Simulation summary

## Na2Ge3O7 (Cmc21), gap: G0W0
the Bethe-Salpeter equation (on r²SCAN's bands, from G0W0's gap) results
theoretical energy of the lowest optically active exciton (with E_g from G0W0): 5.59 eV

## NiSiP2 (I-42d)
DFT-r2SCAN results
mass per unit volume: 3.67 g/cm³
energy relative to competing phases: 92 meV/atom
cohesion energy: 4.30 eV/atom
DOS at E_F: 0.41 per eV per atom

## Au3ScCl6 (R-3)
DFT-r2SCAN results
r2SCAN electronic dielectric constant: 4.72

## SrPd₂Ga₂ (I4/mmm), wavelength: 633, thickness: 10
DFT-PBEsol results
CIELAB chroma C*_ab: 19
flat-surface solar absorptance: 30 %
T_vis (10 nm film): 49 %
spectral bandwidth of optical hyperbolicity: 0.00 eV

## Li₂Zr₅Se₈ (C2/m)
r²SCAN, for the best-conducting or the mean polarisation results
first plasmon energy E_p (best-conducting or mean polarisation): 1.97 eV

## RbAs₄O₆Br (F4̄3m)
r²SCAN+rVV10 results
magnetic moment: 0.00 μ_B/atom

## ThCuBiO (P4/nmm)
DFT-r2SCAN results
magnetic moment: 0.00 μ_B/atom

## La₂Ni₃ (Cmce), element: Ni
r²SCAN, initial state alone results
mean initial-state Ni 2p3/2 core-level binding energy: 852.59 eV
span of 2p3/2 core-level energies over all nickel sites without final-state effects: 0.03 eV

## GeI₂ (Pnma)
r²SCAN+D4 results
volume per atom: 38.0 Å3/atom
measured: GeI2 (P-6m2): volume = 32.94 Å³/atom (diffraction)

## LaY (P6₃/mmc)
DFT-PBEsol results
ω_log: 9.2 meV
defect-free London length λ_L: 73 nm
ξ_clean: 62 nm
superconducting gap variation over the Fermi surface: 42 %
product λ⟨ω²⟩ of EPC constant and mean square phonon frequency: 87 meV²

## Nb₅B₈F₂ (P3̄m1)
DFT-r2SCAN results
minimum plasma frequency over all directions: 0.45 eV
maximum plasma frequency over all directions: 6.50 eV
rms Fermi velocity: 5.81 10⁵ m/s
resistivity scaling figure of merit ρ_0 × λ: 11.4 10⁻¹⁶ Ω m²
minimum ρλ over the transport axes: 7.6 10⁻¹⁶ Ω m²
ρλ figure of merit along the least favorable axis: 705.3 10⁻¹⁶ Ω m²

## TiFeH2 (Cmmm)
DFT-r2SCAN results
magnetic moment: 0.00 μ_B/atom

## Li₁₀AuN₃ (P6̄m2)
r²SCAN+rVV10 results
volume per atom: 12.5 Å3/atom

## K₃TaSe₄ (I4̄3m)
r²SCAN with independent particles and HSE06's gap, at long wavelengths results
zero-frequency birefringence at the independent-particle level: 0.000
n(0) (IPA): 2.12

## KBi2CuS4 (C2/m)
DD-r²SCANH with spin-orbit coupling results
theoretical energy gap: 1.34 eV

## Mg₂Pt₄Si (I4/mmm)
DFT-r2SCAN results
volume per atom: 15.5 Å3/atom

## Sr₇ClF₁₃ (P6̄)
DFT-r2SCAN results
electronic part of the relative permittivity (ε_el): 2.37
lowest optical phonon frequency at Γ: -76 1/cm
highest zone-centre vibrational frequency including the LO shift: 412 1/cm

## MoO2Br2 (Fmm2)
optB86b-vdW results
magnetic moment: 0.00 μ_B/atom

## TlAgSe (Pnma)
HSE06+D3 results
formation energy: -0.29 eV/atom
measured: formation enthalpy = -74.3 kJ/mol (298 K, EMF)

## Ca₃Y(BO₃)₃ (Cm)
DFT-PBEsol results
magnetic moment: 0.00 μ_B/atom

## YAuZn (Pnma), wavelength: 633, thickness: 10
PBEsol, from the optical spectrum results
plasma frequency ω_p of the free electrons: 4.01 eV

## LiPtBi (F-43m)
DFT-PBEsol results
volume per atom: 20.9 Å3/atom

## Ta₂O₄IBr (Amm2)
r²SCAN+rVV10 results
mass per unit volume: 7.27 g/cm³
energy relative to competing phases: 2 meV/atom
cohesion energy: 6.33 eV/atom

## Cr₂(CN₂)₃ (R3̄c)
PBEsol+U results
remark: without LO-TO splitting
highest-frequency Γ mode without LO–TO splitting: 2164 1/cm

## KSbO₂ (C2/c)
DFT-HSE06 results
electronic part of the relative permittivity (ε_el): 3.29
lowest optical phonon frequency at Γ: 59 1/cm
highest zone-centre vibrational frequency including the LO shift: 675 1/cm

## Ba₂N (R3̄m)
r²SCAN+D3 results
theoretical energy gap: 0.00 eV
measured: band gap = 0 eV (metallic, no gap)

## RhIrB2 (P-6m2)
DFT-r2SCAN results
formation energy: -0.34 eV/atom

## Pd₆S (P3̄1c)
r²SCAN+rVV10 results
maximum plasma frequency over all directions: 3.56 eV
plasma frequency anisotropy (ω_p,max − ω_p,min): 0.44 eV

## TcRh2 (R-3m)
DFT-PBEsol results
ρ_el-ph (T = 300 K, lowest-resistivity direction): 8.79 μΩ·cm
electrical resistivity anisotropy ratio (max/min): 2.37
ρ_ph(77 K) from Ziman's resistivity formula: 1.42 μΩ·cm
phonon-limited TCR at 300 K: 0.37 % per K
Drude transport lifetime τ_tr at T = 300 K: 7.5 fs
plasma frequency (PBEsol): 7.75 eV

## GdReH₉ (P6̄m2)
DFT-r2SCAN results
mass per unit volume: 7.01 g/cm³
energy relative to competing phases: 44 meV/atom
cohesion energy: 3.16 eV/atom
DOS at E_F: 0.06 per eV per atom

## LuYHg₂ (Fm3̄m)
linear response in r²SCAN results
electron-phonon mass enhancement parameter λ at the r2SCAN level: 0.50

## chalcopyrite ZnSiAs₂ (I4̄2d)
DFT-r2SCAN results
highest hole effective mass in any crystal direction: 0.40 m₀
energy separation between the highest and second-highest valence bands at the VBM k-point: 0.14 eV
minimum CB to CB+1 separation ΔE_min around the CBM: 0.14 eV
minimum energy spacing between the highest and second-highest valence bands near the band edge: 0.06 eV